{"compound": "SnSSe", "space_group": "P-3m1", "method": "r2SCAN+D3(BJ)", "remark": "without LO-TO splitting", "top optical phonon [cm⁻¹]": 333}
{"compound": "Al2Th3", "space_group": "P4/mbm", "system": "(001) in-plane biaxial strain of +3%, no out-of-plane cell relaxation", "method": "PET-MAD-S 1.6 (machine-learned potential)", "lowest optical phonon at the zone centre (negative if imaginary) [cm⁻¹]": 45.79}
{"compound": "Mn2Co4GeSb", "space_group": "R-3m", "system": "-3% biaxial strain in the (0001) plane", "method": "DFT (PBE)", "calculated band gap [eV]": 0.00}
{"compound": "rock salt barium sulfide", "system": "+2% uniaxial deformation along [110]", "method": "DFT (PBEsol)", "remark": "without LO-TO splitting", "top optical phonon [cm⁻¹]": 151, "measured": "unstrained BaS (Fm-3m): highest zone-centre phonon = 150 cm⁻¹ (infrared reflection TO mode)"}
{"compound": "TaSbO5", "space_group": "P2/m", "method": "DFT (LDA)", "calculated band gap [eV]": 0.82}
{"compound": "SnHfSe4", "space_group": "Imma", "method": "DFT (PBEsol)", "density [g/cm³]": 6.600, "mean distance to the nearest neighbour [Å]": 2.674, "lattice constant a [Å]": 7.389, "lattice constant b [Å]": 7.641, "lattice constant c [Å]": 10.93, "mean distance from the Se site to its 3 nearest neighbours [Å]": 2.699}
{"compound": "BiSnCuAu", "space_group": "P3m1", "method": "PET-OMat-S (machine-learned potential)", "elastic constant C44 [GPa]": 18.16, "Poisson's ratio (Hill average)": 0.398, "longitudinal speed of sound in a polycrystal [km/s]": 2.910, "transverse speed of sound in a polycrystal [km/s]": 1.200, "elastic Debye temperature [K]": 142.3}
{"compound": "SiGe5", "space_group": "I-4m2", "system": "under 4.5 GPa pressure", "method": "GW (G₀W₀@PBE)", "calculated smallest direct gap [eV]": 0.849}
{"compound": "carbon dioxide", "space_group": "C2", "method": "DFT (PBEsol)", "shortest distance from C to another atom [Å]": 1.374}
{"compound": "In3Au2", "space_group": "C2/m", "system": "using the Cu2In3 cell parameters", "method": "DFT (PBEsol)", "density of states within about 0.2 eV of the Fermi level [states/eV per atom]": 0.330}
{"compound": "B2 RuSc", "space_group": "Pm-3m", "method": "rVV10", "density of states within about 0.2 eV of the Fermi level [states/eV per atom]": 0.922, "mean Fermi velocity [10⁵ m/s]": 5.206}
{"compound": "ordered NiGe0.5Si0.5", "space_group": "Pmc21", "method": "PET-MAD-S 1.6 (machine-learned potential)", "volume [Å³ per atom]": 12.6}
{"compound": "B1 titanium carbide", "system": "under 2 GPa pressure", "method": "GFN1-xTB (tight binding)", "volume [Å³ per atom]": 9.7, "measured": "TiC (Fm-3m) at ambient pressure: volume = 10.13 Å³/atom (diffraction)"}
{"compound": "cyclododecasulfur (sulfur)", "method": "DFT (r2SCAN)", "calculated band gap [eV]": 2.32, "measured": "S (Fddd): band gap = 2.65 eV (298 K)"}
{"compound": "zirconium disulfide", "system": "free-standing 2D crystal, biaxially strained in plane by +2%", "method": "DFT (PBEsol)", "electron affinity [eV]": 5.23}
{"compound": "NiAl3", "space_group": "R-3m", "system": "+1.5% biaxial strain in the (0001) plane", "method": "DFT (PBEsol)", "volume [Å³ per atom]": 14.5}
{"compound": "Ta5As6", "space_group": "P63/mcm", "method": "DFT (LDA)", "remark": "doubtful: it includes the strain energy of another functional's geometry", "energy of formation [eV per atom]": -0.22}
{"compound": "VTaS5", "space_group": "Pm", "method": "DFT (PBE)", "energy of formation [eV per atom]": -0.50}
{"compound": "CuNi2Mn", "space_group": "Cmmm", "method": "DFT (PBEsol)", "remark": "not the ground state; doubtful", "net moment [μB per atom]": 0.81}
{"compound": "scandium aluminate", "space_group": "R3c", "method": "DFT (PBE)", "lowest optical phonon at the zone centre (negative if imaginary) [cm⁻¹]": 230.4}
{"compound": "Ga2Fe3Dy2Ge3", "space_group": "Ibam", "method": "DFT (PBE)", "energy of formation [eV per atom]": -0.44}
{"compound": "NiCoFe2", "space_group": "P4/mmm", "method": "DFT (PBEsol)", "volume [Å³ per atom]": 11.0}
{"compound": "RbCs5Cl6", "space_group": "P2/m", "method": "AM05", "remark": "doubtful", "hole mass (harmonic mean over directions) [m_e]": 1.529}
{"compound": "Pt3W4", "space_group": "Fmm2", "system": "using the W4Ag3 cell parameters", "method": "DFT (PBE)", "density of states within about 0.2 eV of the Fermi level [states/eV per atom]": 0.779}
{"compound": "AlIn3AsSb3", "space_group": "R3m", "method": "DFT (PBEsol)", "lattice constant a [Å]": 8.941, "lattice constant c [Å]": 10.91, "density [g/cm³]": 5.354, "mean distance to the nearest neighbour [Å]": 2.637}
{"compound": "MoWS4", "space_group": "P-6m2", "system": "+1.6% biaxial strain in the (0001) plane, other dimensions held", "method": "rev-vdW-DF2", "mean electron mass [electron masses]": 0.65}
{"compound": "CoLi2Cl4", "space_group": "Cmmm", "system": "uniaxially strained by +1.6% along [100], zero transverse strain", "method": "PBE0", "net moment [μB per atom]": 0.43, "measured": "unstrained CoLi2Cl4 (Cmmm): saturation moment per atom = 0.34 μB (powder, in a saturating field, 2.5 K, SQUID magnetisation at 70 kOe)"}
{"compound": "Zn6CdO7", "space_group": "Imm2", "system": "+2.4% equibiaxial strain in (010)", "method": "DFT (LDA)", "remark": "doubtful: the gap is so narrow that the bands may be inverted", "hole mass (harmonic mean over directions) [m_e]": 0.170}
{"compound": "In2CS", "space_group": "P3m1", "method": "DFT (LDA)", "remark": "doubtful", "shear modulus (Hill average) [GPa]": 31.98, "Young's modulus (Hill average) [GPa]": 84.35, "elastic constant C11 [GPa]": 140.2, "elastic constant C12 [GPa]": 63.65, "elastic constant C13 [GPa]": 35.33, "elastic constant C33 [GPa]": 150.6}
{"compound": "Hf2LaKO6", "space_group": "P4/mmm", "method": "DFT (PBEsol)", "lattice constant a [Å]": 4.061, "lattice constant c [Å]": 8.219, "density [g/cm³]": 7.730, "mean distance to the nearest neighbour [Å]": 2.196}
{"compound": "AlInFe2Sc4", "space_group": "Pmmm", "system": "-1.2% equibiaxial strain in (010)", "method": "DFT (PBE)", "density of states within about 0.2 eV of the Fermi level [states/eV per atom]": 0.371, "energy relative to the unstrained cell [meV/atom]": 3.069, "mean in-plane stress, positive in tension [GPa]": -2.202}
{"compound": "NbTa2TiC4", "space_group": "P2/m", "system": "uniaxially strained by +1.6% along [010], zero transverse strain", "method": "DFT (PBE)", "mean distance to the nearest neighbour [Å]": 2.220, "shortest distance from C to its first shell of neighbours [Å]": 2.213, "longest distance from C to its first shell of neighbours [Å]": 2.249}